Ag2 Ba1 Sn2 [I4/mmm] was studied in r2SCAN, where its minimum optical phonon frequency ω_min at the Γ point (imaginary modes negative) equals 15.21 cm-1.
Hf4 Rh1 Zn1 [P4/mmm] (under biaxial strain of +1% in the (001) plane) was studied in MACE-MPA-0 (machine-learned potential) (remark: without LO-TO splitting), where its top zone-centre optical mode equals 158 cm-1.
Ba1 F1 Na1 S1 [P4/nmm] (+1.2% axial strain in the [001] direction) was studied in r2SCAN, where its E(ε) − E(0) equals 0.434 meV atom⁻¹ and its axial stress under uniaxial loading (tensile positive) equals 0.521 GPa.
Ag1 F4 Sc1 [P4/mmm] was studied in PBEsol (remark: doubtful), where its direction-averaged hole mass mh (harmonic mean) equals 4.188 m_0.
Within HSE06, K1 Sc1 Se2 [R-3m] is found to have a calculated lowest direct band-gap energy E_dir of 3.131 eV.
Within SevenNet-l3i5 (machine-learned potential), Na2 S2 Se2 Sn1 Zr1 [P2/m] is found to have a mean atomic volume of 25 Å3/atom.
Ag1 In1 Te2 [R-3m] (constrained to the AgBiTe2 lattice) was studied in LDA, where its calculated bandgap energy equals 0.0 eV. When unstrained Ag1 In1 Te2 (chalcopyrite, I-42d) is measured, the band gap is 0.96 eV.
O2 Pd1 [Pa-3] was studied in SevenNet-l3i5 (machine-learned potential), where its minimum optical phonon frequency ω_min at the Γ point (imaginary modes negative) equals 100.4 cm-1.
Within PBEsol, NbCoMo4 [Cmm2] is found to have a minimum optical phonon frequency ω_min at the Γ point (imaginary modes negative) of -53.83 cm-1.
Within LDA, Ga1 V1 Zn2 [P4/mmm] is found to have a mean atomic volume of 13 Å3/atom.
Al2 Ni1 Y1 [P4/mmm] was studied in LDA, where its calculated bandgap energy equals 0.0 eV.
Within PBEsol, As2 Be1 Cd1 Sb2 Sn2 [Fmm2] is found to have a longitudinal wave speed cL in a polycrystal of 3.966 km/s, a polycrystalline transverse sound velocity of 2.172 km/s and a θD from elastic constants of 238.6 K.
Within HSE06, N1 Nb1 Ta1 [P4/nmm] (remark: doubtful: it includes the strain energy of another functional's geometry) is found to have a ΔHf of -0.8 eV atom⁻¹.
Within PBEsol, Al1 In2 Mg1 Sr2 [Cm] (+2.25% axial strain in the [010] direction) (remark: without LO-TO splitting) is found to have a top zone-centre optical mode of 231 cm-1.
Cd1 Li1 O4 P1 [I-4] was studied in PBEsol, where its mean atomic volume equals 13 Å3/atom. As measured, Cd1 Li1 O4 P1 (Pna21) has a volume of 11.54 Å³/atom (diffraction).
Ba2 O6 Os1 [P-3m1] was studied in RPA@r2SCAN, where its ΔHf equals -2.1 eV atom⁻¹.
Ge2 Ta1 W1 [Pm] was studied in HSE06, where its mean atomic volume equals 16 Å3/atom.
Cd1 Hg1 Mg1 Te3 [P-4m2] was studied in PET-OMAD-S (machine-learned potential), where its incompressibility equals 38 GPa.
Ba1 P4 Ru4 Sr1 [Cmmm] was studied in MACE-MPA-0 (machine-learned potential), where its incompressibility equals 100 GPa.
Within HSE06, Ga1 In1 Pd2 [P4/mmm] is found to have a minimum optical phonon frequency ω_min at the Γ point (imaginary modes negative) of 71.77 cm-1.
Within M06-HF, Au1 Ba2 Bi1 [Fm-3m] (constrained to the Ba2AuSb lattice) is found to have a calculated bandgap energy of 4.8 eV.
Au1 Ba1 In3 [I4mm] (+2% (110) biaxial strain, out-of-plane dimension fixed) was studied in PET-MAD-S 1.6 (machine-learned potential), where its E(ε) − E(0) equals 8.000 meV atom⁻¹ and its average in-plane stress (tensile positive) equals 2.178 GPa.
Ag1 B1 Hg2 Se4 [I-4] was studied in PBEsol, where its minimum optical phonon frequency ω_min at the Γ point (imaginary modes negative) equals 16.40 cm-1.
Cd1 Hg4 Se1 Te4 [R3m] was studied in vdW-DF-cx (remark: doubtful: it includes the strain energy of another functional's geometry), where its ΔHf equals -0.1 eV atom⁻¹.
CaRhO6I [P312] (on the lattice of BaRhO6I) was studied in mTASK, where its calculated bandgap energy equals 2.4 eV.
Zn3Cd3Se2Te4 [P3m1] was studied in HSE06, where its mean atomic volume equals 30 Å3/atom.
SnSi3 [P-4m2] (+3% uniaxial strain along [100]) was studied in HSE06, where its calculated bandgap energy equals 0.7 eV.
Within B3PW91, Al4 As4 Ga4 P3 Sb1 [Pm] is found to have a calculated bandgap energy of 1.7 eV.
Ga1 Ru1 Sc1 [P-62m] was studied in PET-OMat-S (machine-learned potential), where its incompressibility equals 133 GPa.
Within PBEsol, Ge2 La1 O8 Ta1 [I-4m2] is found to have an electron band mass of 0.43 m_0.
Within PBEsol, Al1 Ni4 P1 Zn1 [P4/mmm] (remark: without LO-TO splitting) is found to have a top zone-centre optical mode of 375 cm-1.
Bi2 O2 Se1 [I4/mmm] was studied in r2SCAN, where its unit cell dimension a equals 3.896 Å, its unit-cell parameter c equals 12.29 Å, its density equals 9.417 g/cm³ and its mean NN distance equals 2.516 Å. In experiments on it, a = 3.88, c = 12.16 Å (tetragonal layered).